Calculated properties

[GGA-PBEsol] Lu4Y4C3N in C2/m: volume per atom = 20.5 Å3/atom
[r2SCANh] Al2SrO4 in C2: volume per atom = 13.7 Å3/atom [experiment: Al2SrO4 (P21): volume 13.71 Å³/atom (diffraction)]
[rigid-ion Morse (force field)] TiO2 in P63/mmc: volume per atom = 23.3 Å3/atom [experiment: TiO2 (P42/mnm): volume 10.39 Å³/atom (300 K, diffraction)]
[r2SCAN meta-GGA] NiRhNb in Amm2: volume per atom = 14.0 Å3/atom
[r2SCAN meta-GGA] InAl2Cu4BS8 in C2: volume per atom = 17.9 Å3/atom
[r2SCAN meta-GGA] BaCaCdAs2 in Cmc21: volume per atom = 28.5 Å3/atom
[GGA-PBEsol] Fe3MnB4 in Pc: volume per atom = 7.9 Å3/atom
[PET-OMat-S (machine-learned potential)] MoTiHf6C6N2 in Imm2: volume per atom = 11.8 Å3/atom
[r2SCAN meta-GGA] RhCa3 in Pnma: volume per atom = 29.7 Å3/atom
[MACE-MPA-0 (machine-learned potential)] Ni2PdPtSi3Ge in Pm: volume per atom = 13.9 Å3/atom
[HSE06 hybrid DFT] Cd2Ag3CuGe2Se4Te4 in P1: volume per atom = 28.5 Å3/atom
[HSE06 hybrid DFT] SrGeS3 in Pm-3m: volume per atom = 21.7 Å3/atom
[PET-OMat-S (machine-learned potential)] AlCuTe2 in P3m1: volume per atom = 28.2 Å3/atom
[HSE06 hybrid DFT] Tl2MgSiTeSe3 in Cm: volume per atom = 29.2 Å3/atom
[HSE06 hybrid DFT] Ag5CuAu2 in I4/mmm: volume per atom = 17.0 Å3/atom
[PET-OMat-S (machine-learned potential)] Ag3Y2Ba in P4/mmm: volume per atom = 27.2 Å3/atom